{"compound": "α-AgAlO₂", "experimental value": "AgAlO2 (P63/mmc): volume = 11.09 Å³/atom (diffraction)", "method": "PBEsol+D3(BJ)", "average volume per atom [Å3/atom]": 10.8}
{"compound": "CdIn₂SiAsP₃", "space_group": "#8", "method": "HSE06 hybrid DFT", "average volume per atom [Å3/atom]": 24.1}
{"compound": "NaHfS₂", "space_group": "#166", "method": "OFR2", "average volume per atom [Å3/atom]": 18.8}
{"compound": "Zn₂YSnN", "space_group": "#123", "method": "PET-OMat-S (machine-learned potential)", "average volume per atom [Å3/atom]": 18.0}